{"compound": "Ga2Te3", "space_group": "I41md", "system": "+1.5% biaxial strain in (001), no Poisson relaxation", "method": "HSE", "calculated Eg [eV]": 1.78, "experiment": "unstrained Ga2Te3 (sphalerite type, F-43m): band gap 1.1 eV"}
{"compound": "TiWSi", "space_group": "P4/nmm", "system": "on the lattice of TiVSi", "method": "HISS", "average DOS within approximately ±0.2 eV of the Fermi level [states/eV per atom]": 0.401}
{"compound": "SrPt4In", "space_group": "F-43m", "method": "r²SCAN-L", "average DOS within approximately ±0.2 eV of the Fermi level [states/eV per atom]": 0.347}
{"compound": "CaGe4O9", "space_group": "C2", "method": "HISS", "calculated Eg [eV]": 6.50}
{"compound": "CdTiO3", "space_group": "R3c", "system": "same cell size and shape as MgTiO3", "method": "r²SCAN", "mean nearest-neighbour distance [Å]": 1.900, "average distance from the Cd site to its 6 nearest neighbors [Å]": 2.288}
{"compound": "Ba2Zn4Bi3P", "space_group": "C222", "system": "+1.5% isotropic strain within the (001) plane", "method": "r²SCAN", "cell length a [Å]": 7.269, "unit-cell edge length b [Å]": 10.66, "length of lattice vector c [Å]": 6.934, "calculated density [g/cm^3]": 7.377, "mean nearest-neighbour distance [Å]": 2.866, "distance from phosphorus to the closest atom in its first coordination shell [Å]": 2.601}
{"compound": "NbVB8", "space_group": "C2/m", "system": "at a pressure of 12 GPa", "method": "r²SCAN", "d_max from V to its first coordination shell [Å]": 2.285, "volumetric strain [%]": -4.382}
{"compound": "Sr2IrH5", "space_group": "I4mm", "method": "r²SCAN", "volume [Å3/atom]": 13.9}
{"compound": "Hf2CoPtGe2", "space_group": "P3m1", "method": "DFT-LDA", "ΔHf [eV per atom]": -0.82}
{"compound": "HfPt4S10", "space_group": "C2/m", "method": "rVV10", "remark": "without LO-TO splitting", "highest-frequency Γ mode without LO–TO splitting [cm^-1]": 337}
{"compound": "white P", "space_group": "P-1", "system": "at a pressure of 0.5 GPa", "method": "r²SCAN+D3(BJ)", "cell length a [Å]": 5.402, "unit-cell edge length b [Å]": 10.60, "length of lattice vector c [Å]": 10.75, "calculated density [g/cm^3]": 2.079, "mean nearest-neighbour distance [Å]": 2.187, "distance from phosphorus to the closest atom in its first coordination shell [Å]": 2.184, "experiment": "P (P-1): a = 5.479, b = 10.786, c = 10.962 Å (on the paper's own axes); P (β white, P-1) at ambient pressure: density 1.88 g/cm³ (low-temperature phase, actual measurement temperature unclear)"}
{"compound": "LiCa2PO", "space_group": "P4/mmm", "method": "GGA-PBEsol", "compression modulus [GPa]": 72}
{"compound": "V8Rh", "space_group": "I4/mmm", "method": "r²SCAN", "volume [Å3/atom]": 13.2}
{"compound": "Si3GeC6", "space_group": "Cm", "system": "+1.5% biaxial strain in the (100) plane, other dimensions held", "method": "OFR2", "total energy per atom referenced to zero strain [meV/atom]": 6.523, "mean in-plane stress σ∥ (positive = tensile) [GPa]": 7.206}
{"compound": "BaSr2Zn", "space_group": "I4/mmm", "method": "HSE", "average DOS within approximately ±0.2 eV of the Fermi level [states/eV per atom]": 0.872}
{"compound": "InGa2NAs2", "space_group": "Imm2", "system": "shear strain of +1.12% between the [100] and [001] directions", "method": "HSE", "total energy per atom referenced to zero strain [meV/atom]": 0.445, "shearing stress (τ) [GPa]": 0.636}